Simulation summary

Q: What does perturbation theory (r2SCAN) give for LaAsSe (space group Pnma) (temperature: 600, bands: hse06, carriers: electrons, doping: 19)?
A: The AMSET input high-frequency relative permittivity is 11.2.

Q: What does r²SCAN give for the BePO₂N(010) surface (space group Cm)?
A: The VBM depth below vacuum is 6.71 eV.

Task: estimate the r2SCAN+rVV10 result for KCu₃O₂ (space group P3̄m1).
Answer: modulus of rigidity 10 GPa and Young's modulus E 26 GPa

Task: estimate the r2SCAN+U result for La₂Cu₂O₅ (space group Pna2₁) (remark: the magnetic order is undecided).
Answer: maximum local moment m_max 0.65 μB, saturation magnetization 0.17 T and FM stabilisation energy against the most favourable competing order 0.0 meV per magnetic atom

Q: What does r2SCAN+U give for K₂Ba₂FeNb₃O₁₂ (space group R3m)?
A: The volumetric mass density is 5.54 g/cc and the decomposition energy ΔE_d (compound minus competing phases) is 13 meV/atom.

Q: What does r²SCAN give for YIn₂O₂ (space group R3̄m)?
A: The E_form is -2.14 eV/atom.

Task: estimate the r2SCAN+rVV10 result for AcTe₃ (space group Cmcm) (wavelength: 633, thickness: 10).
Answer: volume-normalized absorption cross-section of a small spherical particle in water, averaged over λ = 400–700 nm 33.0 μm² per μm³, volume-normalized absorption cross-section of a small spherical particle in water, averaged over λ = 700–1350 nm 1.8 μm² per μm³ and imaginary part of the interband dielectric function averaged over 800–2500 nm 10.4

Q: What does r²SCAN give for Mn8FeGe7N16 (space group I-4)?
A: The volumetric mass density is 5.47 g/cc, the decomposition energy ΔE_d (compound minus competing phases) is 28 meV/atom, the cohesive energy per atom is 4.57 eV/atom and the total DOS at the Fermi energy is 0.09 per eV per atom.

Q: What does r2SCAN's bands fitted to HSE06's (with spin-orbit coupling) give for InGaTe5 (space group I-4) (temperature: 600, bands: hse06, carriers: electrons, doping: 19)?
A: The energy gap E_g of the band structure used, at the HSE06+SOC level is 1.45 eV.

Task: estimate the r²SCAN result for HgBe₃I₄Br₄ (space group Cc).
Answer: average volume per atom 71.5 Å3/atom

Q: What does Eliashberg theory (on r2SCAN's linear response, with PBEsol's spin-orbit correction) give for Hf2ZrN (space group Cmmm)?
A: The γ (r2SCAN, with SOC correction if any) is 4.77 mJ/(mol K²), the anisotropic Eliashberg T_c (r2SCAN, with any spin-orbit correction) is 0.0 K, the EPC constant λ (r2SCAN, SOC-corrected where applicable) is 0.29, the T_c from the isotropic Eliashberg equations using r2SCAN with any SOC correction applied is 0.0 K, the λ_ep⟨(ħω)²⟩ is 259 meV² and the α²F-weighted log-average phonon energy from r2SCAN, including any correction for SOC is 20.4 meV.

Task: estimate the PBEsol, with the gap widened to HSE06's result for KHoS₂ (space group R3̄m) (carriers: electrons) (remark: 4f levels left out).
Answer: ε_∞ (scissor-corrected to the HSE06 gap) 4.5 and static dielectric constant ε_0 with a scissor correction to the HSE06 gap 13.0

Q: What does r²SCAN give for the (010) surface of K2SnSi3O9·H2O (space group P21/c) (remark: perhaps lowered by a distortion)?
A: The surface energy is 1.06 J m⁻².

Task: estimate the isotropic Eliashberg theory in r2SCAN result for Li₂CuAlSi₂ (space group P4̄m2) (spin-orbit: if heavy).
Answer: isotropic Eliashberg T_c 0.1 K

Task: estimate the r²SCAN result for Ba₂GaBi₂P₂ (space group Cccm).
Answer: polarization contrast in reflectance at 555 nm 14 points

In the lab, TiSi2 (Fddd) shows a density of 4.13 g/cm³ (pycnometry).
Task: estimate the r²SCAN result for C54 TiSi₂.
Answer: volumetric mass density 4.12 g/cc, decomposition energy ΔE_d (compound minus competing phases) 24 meV/atom, cohesive energy per atom 5.19 eV/atom and total DOS at the Fermi energy 0.35 per eV per atom

Task: estimate the r²SCAN result for the Co₃NiSi₄(31̄2̄1) surface (space group R3) (ISPIN = 1).
Answer: surface energy 1.86 J m⁻²

Q: What does r2SCAN+rVV10 give for the Hf₂Ge₃(110) surface (space group Pmmn)?
A: The work function φ is 4.24 eV.

Q: What does r2SCAN+rVV10, from the optical spectrum give for MnTe₅ (space group Cmmm)?
A: The free-carrier plasma frequency ω_p is 4.74 eV.

As measured, GeTe (R3m) has a band gap of 0.6 eV (distorted rock salt).
Q: What does HSE give for alpha-GeTe (space group R3m)?
A: The calculated band-gap energy is 0.75 eV.

Q: What does Boltzmann equation in PET-MAD, on a structure that the potential relaxed and DFT didn't give for LiScSn (space group F4̄3m) (temperature: 300, grain: 50)?
A: The orientationally averaged lattice thermal conductivity κ_lat with grain-boundary scattering (d = 50 nm, T = 300 K, ML potential, BTE) is 3.74 W/m·K.

Q: What does derived from AMSET without the carriers' screening of phonons (r2SCAN's bands fitted to HSE06's, with spin-orbit coupling), and from the phonons' Boltzmann equation (r2SCAN+U+rVV10) give for hexagonal perovskite BaNiO₃ (temperature: 300)?
A: The peak n-type ZT at 600 K with the lattice thermal conductivity scaled from 300 K is 0.030.

Task: estimate the r2SCANh result for SrGa₂As₂O (space group Pmn2₁).
Answer: magnetization M 0.00 μB per atom

Task: estimate the HSE result for AgBe₃AlO₅ (space group P3̄m1).
Answer: calculated direct band gap 4.11 eV